Simulation summary

GGA-PBEsol gives a neutral Be-on-Si antisite in Be2YNbSi2 (space group P-3m1) (under +2% of biaxial strain in the (0001) plane (on the ordered crystal's own axes), 24-atom cell) a DOS within ~0.4 eV of EF of 0.320 states/eV per atom.
GGA-PBEsol predicts that In₂P₃Tl (space group #156) has a volume per atom of 26.0 A^3/atom.
GGA-PBEsol predicts that the (10-11) surface of TiO2 (space group P6222) (3.9 Å film) has a calculated lowest direct band-gap energy E_dir of 2.672 eV. When bulk TiO2 (anatase, I41/amd) is measured, the smallest direct gap is 3.98 eV (experiment quoted from earlier work).
GGA-PBEsol predicts that ordered In₀.₅Al₀.₅N (space group #31) has a calculated lowest direct band-gap energy E_dir of 1.049 eV. Experimentally, In0.5Al0.5N (alloy, wurtzite, P63mc) has an optical gap of 2.56 eV (film, sputtered on sapphire, degenerate n-type 10^20-10^21 cm-3, Burstein-Moss shifted).
PBE+D3 gives ordered Sn₀.₂₅Si₀.₇₅O₂ (space group #3) (remark: doubtful: it includes the strain energy of another functional's geometry) a ΔE_mix vs. Pbcn SnO₂ and Pbcn SiO₂ of 83.51 meV/atom.
PBE+D3(BJ) gives CuO₂Sn (space group #99) a lattice constant a of 3.847 angstrom, a c-axis lattice parameter of 4.134 angstrom, a density of 5.816 g/cc, an average nearest-neighbor distance ⟨dNN⟩ of 2.032 angstrom and an average layer-to-layer distance of 4.133 angstrom.
GGA-PBEsol gives Al₇Co (space group #187) a lattice constant a of 2.806 angstrom and a c-axis lattice parameter of 17.78 angstrom.
GLLB-SC gives beta-germanium nitride a calculated band gap of 3.63 eV.
MACE-MPA-0 (machine-learned potential) gives the (110) surface of SnGe (space group F-43m) (8.8 Å film, hydrogen-capped) an excess energy per unit surface area vs. the bulk and free H₂ molecules of 0.374 J m⁻².
optB88-vdW predicts that hafnium ditelluride (space group #164) (remark: doubtful: it includes the strain energy of another functional's geometry) has a formation enthalpy of -0.83 eV atom⁻¹.
r²SCAN gives Mg₅Se₇Zn₂ (space group #71) a formation enthalpy of -1.18 eV atom⁻¹.
GGA-PBE gives Fe₂NiO₁₂PtSr₄ (space group #139) a DOS within ~0.4 eV of EF of 0.433 states/eV per atom, a spin polarization near EF of -38.88 % and a largest atomic spin magnetic moment of 2.629 μ_B.
LAK predicts that the (110) surface of zinc-blende GaN (space group F-43m) (8.0 Å film) (remark: doubtful: it includes the strain energy of another functional's geometry) has a surface formation energy of 1.95 J m⁻².
GGA-PBEsol gives the (110) face of face-centered cubic nickel (18.4-Å-thick slab) an average nearest-neighbor distance ⟨dNN⟩ of 2.413 angstrom, an extent of the slab's atomic coordinates along the surface normal of 16.95 angstrom and a shortest interatomic distance of 2.359 angstrom.
r²SCAN+D3(BJ) predicts that a thin (100)-oriented layer of LaOSbZn (~8 Å thick, indexed on the ordered crystal's axes, outermost Sb replaced by Bi) has an ionization potential (IP) of 2.88 eV.
rVV10 predicts that a 2D sheet of ordered MoTe₁.₅S₀.₅ (space group #8) (1-layer) has a cleavage energy of 0.44 J m⁻².
LDA gives neutral antisite indium on the scandium sublattice (In(Sc)) in ordered Sc₀.₇₅In₀.₂₅N (space group #221) (32-atom host supercell) an average outward displacement of the defect's nearest neighbors of 0.055 angstrom and a displacement d_max of the most displaced host atom of 0.085 angstrom.
GGA-PBE gives a 2D sheet of HfSSe an electron affinity χ of 4.98 eV.
r²SCAN gives Ga6PN5 (space group Cm) a max. Γ phonon freq. (computed cell) of 781.6 cm-1 and a ΔE_mix vs. R3̄m GaP and R3̄m GaN of 47.77 meV/atom.
PBEsol+D3 gives the (112̄0) face of ordered Hg₀.₄Zn₀.₆S₀.₈Se₀.₂ (space group #160) (4.0-Å-thick slab) a calculated lowest direct band-gap energy E_dir of 2.319 eV.
PBE+D3(BJ) gives As substituting for S in HfSTe (space group P3m1) (1 in 9) a DOS within ~0.4 eV of EF of 0.195 states/eV per atom.
GGA-PBEsol gives the (100) surface of Pt2Mo-type VNi2 (space group Immm) (5.0 Å film) a DOS within ~0.2 eV of EF of 1.562 states/eV per atom.
GGA-PBE predicts that tin at the hafnium position (Sn(Hf)) in ordered HfGe₀.₅Si₀.₅Te (space group #115) (1 out of 8) (remark: doubtful: it includes the strain energy of another functional's geometry) has an energy of substitution of 3.27 eV.
r²SCAN predicts that the (110) face of CoMnPd₂ (space group #47) (6.7-Å-thick slab) has an E_vac − EF of 4.57 eV.
GGA-PBE predicts that Cl₃RbSr (space group #63) has a formation enthalpy of -2.34 eV atom⁻¹.
GGA-PBEsol gives a neutral fluorine interstitial defect (Fᵢ) in Ge₅Si₆Sn (space group #156) (36-atom host supercell) a displacement d_max of the most displaced host atom of 0.059 angstrom.
GGA-PBE gives neutral antisite gallium on the antimony sublattice (Ga(Sb)) (next to 2 Al and 2 Ga) in ordered In₀.₂₅Ga₀.₅Al₀.₂₅Sb (space group #25) (-1.6% equibiaxial strain parallel to (001) ({001} of the underlying tetragonal lattice), 32-atom simulation cell, pure elements as reservoirs) (remark: doubtful: it includes the strain energy of another functional's geometry) a formation enthalpy of 1.25 eV.
LDA gives germanium at the indium position (Ge(In)) (site 1 of 4) in ordered In₀.₈Al₀.₂Sb (space group #8) (1 out of 12) a calculated occupied-unoccupied gap of 0.000 eV.
GGA-PBEsol gives neutral antisite tungsten on the hafnium sublattice (W(Hf)) in HfO₄W (space group #123) (24-atom host supercell) an average outward displacement of the defect's nearest neighbors of -0.037 angstrom and a displacement d_max of the most displaced host atom of 0.042 angstrom.
GGA-PBEsol gives AsIZn₂ (space group #156) a volume per atom of 26.8 A^3/atom.
LDA gives AsB₁₂P (space group #160) a calculated band gap of 2.55 eV.
GGA-PBEsol gives GaAl (space group R-3m) (remark: doubtful) a DOS within ~0.4 eV of EF of 0.368 states/eV per atom.